DFT results

[PBEsol] Mn3Pt4Cu in P4/mmm (remark: not the ground state): minimum optical phonon frequency ω_min at the Γ point (imaginary modes negative) = 55.71 cm^-1
[r²SCAN] tetragonal Ba-In-Al compound Ba2In5Al3 in P-4m2, #115, under biaxial strain of -0.75% in the (001) plane: strain component in the direction normal to (001) = 0.484 %
[RPA@r2SCAN] cubic Ti-Mo-Ni compound Ti2MoNi in Fm-3m, #225: E_form = -0.24 eV/atom
[PBEsol] YGaCl6 in R-3: ε(0) = 13.0
[HSE06] cubic AgBC4As4 in P-43m, #215: calculated bandgap energy = 3.53 eV
[LDA] hexagonal Pd2Si, under biaxial strain of -3% in the (11-20) plane: density of states N(E) averaged over approximately EF ± 0.2 eV = 0.201 states/eV per atom
[r²SCAN] monoclinic lead cadmium tin selenide Pb5CdSn2Se8 in Cm, #8 (remark: doubtful): electron effective mass = 0.20 m_0
[r²SCAN] orthorhombic lanthanum rhodium silicide La3Rh4Si4 in Immm, #71: density of states N(E) averaged over approximately EF ± 0.4 eV = 0.536 states/eV per atom
[PET-OMat-S (machine-learned potential)] monoclinic Pd-Ag-Au compound Pd4AgAu2 in C2, #5, Imm2 site ordering: volume per atom = 16.3 Å^3/atom
[rVV10] triclinic Sn6H16O4P2 in P-1, #2 (remark: without LO-TO splitting): highest phonon wavenumber at q = 0 (without LO–TO splitting) = 3180 cm^-1
[SevenNet-0 (machine-learned potential)] tetragonal BaSrZrTaO6 in P42/mmc, #131: E_form = -3.07 eV/atom
[HSE12] hexagonal titanium zirconium ruthenium nitride Ti2ZrRuN4 in P-6m2, #187: volume per atom = 10.3 Å^3/atom
[r²SCAN] tetragonal manganese nitride MnN in I4/mmm, #139, under biaxial strain of -1% in the (001) plane: density of states N(E) averaged over approximately EF ± 0.4 eV = 0.302 states/eV per atom, maximum atom-resolved spin moment = 3.418 μ_B, orbital contribution to the magnetic moment of the most magnetic element = -0.006 μ_B, strain energy per atom = 2.416 meV/atom, mean biaxial stress (tension positive) = -4.526 GPa [measured: unstrained MnN (theta-MnN, tetragonally distorted NaCl type, I4/mmm): ordered moment 3.3 μB (for Mn, 300 K, neutron powder diffraction)]
[PBEsol] monoclinic barium rhodium phosphide Ba4RhP in C2/m, #12, under biaxial strain of -0.8% in the (001) plane: density of states N(E) averaged over approximately EF ± 0.2 eV = 0.765 states/eV per atom, strain energy per atom = 0.483 meV/atom, mean biaxial stress (tension positive) = -0.170 GPa
[HSE06] rhombohedral Zr-V-Mo compound Zr2V3Mo2 in R-3m, #166: calculated bandgap energy = 0.00 eV
[B1WC] monoclinic C7H9N in C2/c, #15, external pressure of 3 GPa: calculated minimum direct energy gap = 4.824 eV
[PBEsol] hexagonal titanium aluminum carbide Ti3AlC2 in P63/mmc, #194: volume per atom = 12.4 Å^3/atom
[r²SCAN] hexagonal cesium tantalum bromide CsTaBr3 in P63/mmc, #194, in the CsTaCl3 lattice: average distance from each atom to its closest neighbor = 2.821 Å, mean distance between the bromine site and the 2 closest atoms = 2.687 Å
[LDA] CoAuCu4Sn6 in P-3m1, at 20 GPa: density of states N(E) averaged over approximately EF ± 0.4 eV = 0.356 states/eV per atom
[r²SCAN] Sr3Zn4Si2 in C2/m, +2.25% biaxial strain in the (001) plane: distance from strontium to the furthest atom in its first coordination sphere = 3.487 Å, strain component in the direction normal to (001) = -1.139 %
[revTPSS] monoclinic Ca2SiTe4 in P21/m, #11: calculated minimum direct energy gap = 0.723 eV
[PBEsol] monoclinic Mg-Cd-Sc-Pb compound MgCd2Sc6Pb3 in C2/m, #12: density of states N(E) averaged over approximately EF ± 0.4 eV = 0.974 states/eV per atom, isotropic shear modulus μ (Hill approximation) = 34.41 GPa, VRH-averaged elastic modulus E = 88.40 GPa, ν (Hill average) = 0.285, longitudinal wave velocity of the polycrystalline aggregate = 4.001 km/s, transverse sound velocity vt of the polycrystalline aggregate = 2.196 km/s
[r²SCAN] Cd3ZnS2Te2 in R3m, -1% biaxial strain in the (0001) plane: strain energy per atom = 1.635 meV/atom, mean biaxial stress (tension positive) = -0.934 GPa
[PBEsol] hexagonal scandium tin oxide Sc2SnO in P63/mmc, #194: volume per atom = 16.3 Å^3/atom
[SG4] TiNi2Al5 in I4/mmm: density of states N(E) averaged over approximately EF ± 0.2 eV = 0.307 states/eV per atom, isotropic shear modulus μ (Hill approximation) = 90.62 GPa, VRH-averaged elastic modulus E = 221.4 GPa, elastic stiffness coefficient c11 = 246.3 GPa, elastic stiffness coefficient c12 = 59.62 GPa, elastic stiffness coefficient c13 = 89.18 GPa
[r²SCAN] rhombohedral Pt-Cu compound PtCu6 in R-3, #148: elastic stiffness coefficient c33 = 292.6 GPa, elastic stiffness coefficient c44 = 45.81 GPa, ν (Hill average) = 0.358, longitudinal wave velocity of the polycrystalline aggregate = 4.705 km/s, transverse sound velocity vt of the polycrystalline aggregate = 2.214 km/s, θD^el = 323.2 K
[PBEsol] tetragonal zirconium ruthenium germanide Zr2RuGe2 in P4/mbm, #127, uniaxial [110] strain of -1%: density of states N(E) averaged over approximately EF ± 0.2 eV = 0.331 states/eV per atom, strain energy per atom = 1.449 meV/atom, longitudinal stress in uniaxial tension (+) or compression (−) = -2.755 GPa
[HSE06] cubic BaSrYFeO6 in F-43m, #216 (remark: doubtful: it includes the strain energy of another functional's geometry): E_form = -2.48 eV/atom
[PBEsol] Ba2SrScO6 in Fm-3m: E_form = -2.30 eV/atom
[LDA] VTi2Si3C6 in P3m1, -2% uniaxial strain along [11-20]: density of states N(E) averaged over approximately EF ± 0.4 eV = 0.302 states/eV per atom
[rev-vdW-DF2] orthorhombic indium telluride In2Te3 in Fmm2, #42: density of states N(E) averaged over approximately EF ± 0.2 eV = 0.401 states/eV per atom
[AM05] hexagonal hafnium niobium gallium carbide HfNbGaC in P-6m2, #187: E_form = -0.73 eV/atom